crystal  symmetry  system  method  remark  formation energy [eV per atom]  experimental value
MnFeCo2Pt2Ni2  P4/mmm  -  PBEsol  doubtful: it includes the strain energy of another functional's geometry  -0.07  -
Ga3AlP4  P3m1  -  SevenNet-l3i5 (machine-learned potential)  -  -0.47  -
Ba4Bi3  I-43d  -  MACE-MPA-0 (machine-learned potential)  -  -0.93  -
Ni2OSI2  Pmm2  -  rev-vdW-DF2  -  -0.44  -
Sn2Bi2Te5  Cm  -  PBEsol  -  -0.20  -
BaMnSO2  P4/mmm  -  PBE  doubtful: it includes the strain energy of another functional's geometry  -1.47  -
Sn6Pb2SSe5Te2  Pm  -  PBE  doubtful: it includes the strain energy of another functional's geometry  -0.40  -
In3Ag5S4  Cm  -  revPBE  doubtful: it includes the strain energy of another functional's geometry  -0.02  -
Ge2Au2Te5  P-3m1  P-3m1 order with 14% unlike pairs  rVV10  -  -0.06  -
LiH2N  Fddd  -  PBE+D3  doubtful: it includes the strain energy of another functional's geometry  -0.64  LiH2N (I-4): formation enthalpy -179.5 kJ/mol (powder, 298.15 K, National Bureau of Standards selected thermochemical value)
InGaTeSe  Ima2  -  r2SCAN  -  -0.46  -
Cd2HgZnTe4  P3m1  -  r2SCAN  -  -0.45  -
Er2Ni2Tl  P4/mbm  -  PBE  -  -0.45  -
ZnGe2SnO5  P3m1  -  rVV10  -  -1.26  -
Mg3Ag13  P4mm  -  PET-OMAD-S (machine-learned potential)  -  -0.13  -
K4Ni3ZnF12  Im-3m  -  PBE+U  -  -2.71  -
MnVAsSb  P3m1  -  PBEsol  -  -0.15  -
Li2La2Mn3O10  I4/mmm  -  PBE+U  -  -2.54  -
indium(III) oxide  C2/m  -  r2SCAN  -  -1.75  In2O3 (cubic, Ia-3): formation enthalpy -925.79 kJ/mol, or -1.919 eV/atom (298.15 K)
TiGeO4  Cmmm  -  r2SCAN  doubtful: it includes the strain energy of another functional's geometry  -2.54  -
In2GaAlSb4  Pmm2  -  r2SCAN  -  -0.23  -
Li2TaNbO6  R-3  -  optB88-vdW  doubtful: it includes the strain energy of another functional's geometry  -2.92  -
Ni3TlTe3  P63/m  -  SevenNet-l3i5 (machine-learned potential)  -  -0.25  -
SiIn  Fm-3m  -  PBE  -  0.43  -